A-site-ordered perovskite YV4Cu3O12: theory against experiment

Lattice constant a. Calculations give 7.289 Å with DFT (r2SCAN). Measurements give 7.288 Å (polycrystal).